Computed values

LDA (VWN) run on Ti2Co [I4/mmm] finished: net magnetization = 0.00 μ_B/atom
DFT (r2SCAN) run on DyCuPb [P42/mmc] finished: net magnetization = 1.67 μ_B/atom
DFT-PBEsol run on V4Cu5O12 [C2/c] finished: net magnetization = 0.04 μ_B/atom
MS-B86bl run on Co4IrAl5 [P4/mmm] (remark: doubtful) finished: net magnetization = 0.02 μ_B/atom
DFT-PBEsol run on Fe2NiB [I-4], under uniaxial strain of +1% in the [001] direction finished: net magnetization = 0.97 μ_B/atom
PBEsol+SOC run on Np2Rh2Sn [P4/mbm] finished: net magnetization = 1.09 μ_B/atom
optB88-vdW run on Re2VS4Se2 [P3m1] finished: net magnetization = 0.09 μ_B/atom
DFT (r2SCAN) run on RuVCoGa [F-43m], on the lattice of RuFeCoGa finished: net magnetization = 0.25 μ_B/atom [observed: unstrained RuVCoGa (alloy, Pm-3m): saturation moment per atom = 0.21 μB (5 K, VSM magnetisation isotherm up to 40 kOe)]
r²SCAN+rVV10 run on Cr2TaZrC4 [P2/m] (remark: not the ground state) finished: net magnetization = 0.55 μ_B/atom
DFT (r2SCAN) run on SmScSi [I4/mmm], fixed LuScSi cell finished: net magnetization = 2.05 μ_B/atom
BEEF-vdW run on NbMoCo10 [R-3] finished: net magnetization = 0.95 μ_B/atom
DFT-PBEsol run on ZrTa2Fe3 [P4/mmm], +2.4% biaxial strain in the (001) plane finished: net magnetization = 0.33 μ_B/atom
DFT-PBEsol run on tetragonal rutile VO2 finished: net magnetization = 0.33 μ_B/atom
BEEF-vdW run on Mo3Fe2 [P4/mmm] finished: net magnetization = 0.77 μ_B/atom
PBEsol+SOC run on MnNi5Al4 [P4/mmm] finished: net magnetization = 0.42 μ_B/atom
HISS run on NaUO3 [Pm-3m] finished: net magnetization = 0.20 μ_B/atom